Calculated properties

When HfWSiGe3 [C2, #5] is calculated with PET-OMat-S (machine-learned potential), the min. optical phonon freq. at Γ (imag. as negative) is 90.86 cm-1.
We ran vdW-DF on HfPd2O6 [P-31m] and found that its average volume per atom is 12 Å^3/atom.
When Ni3Co4Ir [P3m1, #156] is calculated with r2SCAN+rVV10, the calculated energy gap is 0.0 eV.
When BiGaRbH [P3m1, #156] is calculated with MACE-MPA-0 (machine-learned potential), the average volume per atom is 28 Å^3/atom.
We ran HSE06 hybrid DFT on Ti3La4O12 [R-3, #148] (3 GPa) and found that its cell parameter a is 5.517 angstrom, its c-axis lattice parameter is 25.95 angstrom, its ρ is 6.491 g/cc, its nearest-neighbor distance averaged over all atoms is 2.006 angstrom, its shortest O–neighbor distance in the first coordination shell is 1.851 angstrom and its longest O bond length in the first coordination shell is 2.081 angstrom. As measured, Ti3La4O12 (12R, R-3) at ambient pressure has a = 5.551, c = 26.178 Å.
When TiNbO4 [C2/m] is calculated with DFT-LDA (remark: doubtful: it includes the strain energy of another functional's geometry), the ΔE_f is -3.2 eV atom⁻¹.
When La2MnAlO6 [P4/mmm] is calculated with MACE-MPA-0 (machine-learned potential), the min. optical phonon freq. at Γ (imag. as negative) is -149.3 cm-1.
When Ti5W3C2N2 [C2] is calculated with GGA-PBEsol, the mean density of states in a window of roughly ±0.4 eV centred on E_F is 0.618 states/eV per atom.
We ran DFT-LDA on sodium thiochromite [P-3m1, #164] and found that its maximum atom-resolved spin moment is 2.662 μ_B, its magnetocrystalline anisotropy energy E_MCA (positive favors an easy axis) is -0.002 meV per atom, its MAE density (easy axis if positive) is -0.020 MJ/m³ and its atomic orbital magnetic moment (most magnetic element) is -0.026 μ_B. Measurements on NaCrS2 (R-3m) find an ordered moment of 2.48 μB (for Cr, powder neutron diffraction).
When MgAg2SiO4 [I-4, #82] is calculated with GGA-PBEsol, the average volume per atom is 13 Å^3/atom.
We ran r2SCAN meta-GGA on ordered Si0.5Ge0.5 [P-6m2, #187] (biaxial ε_∥ = +0.75%, (10-10) plane) and found that its min. optical phonon freq. at Γ (imag. as negative) is 66.61 cm-1.
When In3ScS6 [R-3, #148] (+1% biaxial strain in (10-10), no Poisson relaxation) is calculated with GGA-PBEsol (remark: doubtful), the directional harmonic mean hole mass ⟨1/m_h*⟩⁻¹ is 0.878 mₑ.
When Sn6AuCu3 [R-3m, #166] is calculated with vdW-DF-C09, the mean density of states in a window of roughly ±0.2 eV centred on E_F is 0.413 states/eV per atom.
When Sn2ZnHgSb4 [Aem2, #39] is calculated with MACE-MPA-0 (machine-learned potential), the B_0 is 40 GPa.
We ran r2SCAN meta-GGA on GdTaS4 [C2/c] and found that its magnetization M is 1.2 μB per atom.
When half-Heusler ScNiSb [F-43m] is calculated with r2SCANh, the calculated energy gap is 0.7 eV. When it is measured, the band gap is 0.38 eV (Arrhenius fit of resistivity).